First-principles data

When La2Ni4GeSb3 (P-4m2) is calculated with SevenNet-0 (machine-learned potential), the E_f is -0.74 eV per atom.
We ran r²SCAN+D3(BJ) on C8H8Br4 (P21/c) (at 1.5 GPa) and found that its hole effective mass m_h* harmonically averaged over directions is 1.332 m0.
We ran LAK on RhPt3 intermetallic (Pm-3m) (-1.2% biaxial strain in the (001) plane) and found that its atomic volume is 15.5 Å3/atom.
When Si-III (+3.6% uniaxial strain along [001], other dimensions held) is calculated with DFT (LDA), the computed E_g is 0.00 eV. Measurements on unstrained Si (Ia-3) find a band gap of 0.03 eV (far-infrared transmission).
When UGeSe (I4/mmm) (+1% uniaxial strain along [001]) is calculated with DFT (r2SCAN), the computed E_g is 0.00 eV.
We ran DFT (r2SCAN) on Rh4Ni3 intermetallic (Cm) (at 7.5 GPa) and found that its near-Fermi-level density of states (DOS, window half-width ≈ 0.2 eV) is 1.161 states/eV per atom, its spin polarisation near the Fermi level is -18.28 % and its maximum site-projected spin moment is 0.857 Bohr magnetons.
We ran optB88-vdW on B2Al4As5P (P3m1) and found that its electron band mass is 0.13 m0.
We ran SevenNet-0 (machine-learned potential) on V6WRu intermetallic (P4/mmm) and found that its atomic volume is 13.8 Å3/atom.
When In3GaTeSe3 (R3m) (-0.8% uniaxial strain along [11-20]) is calculated with HSE06+D3, the atomic volume is 30.1 Å3/atom.
When BaAu2 intermetallic (P6/mmm) is calculated with DFT-PBEsol, the Debye temperature Θ_D from the average sound velocity is 143.7 K.
We ran SevenNet-0 (machine-learned potential) on magnesium zinc selenide (MgZnSe2) (I-42d) (remark: without LO-TO splitting) and found that its highest phonon wavenumber at q = 0 (without LO–TO splitting) is 261 cm-1.
When tantalum niobium silicide (TaNbSi2) (R-3m) is calculated with DFT (r2SCAN), the mass density is 8.099 g cm⁻³, the mean NN distance is 2.565 Å, the lattice parameter a is 3.632 Å, the unit cell dimension c is 17.77 Å and the average of the 6 shortest interatomic distances from the Nb site is 2.571 Å.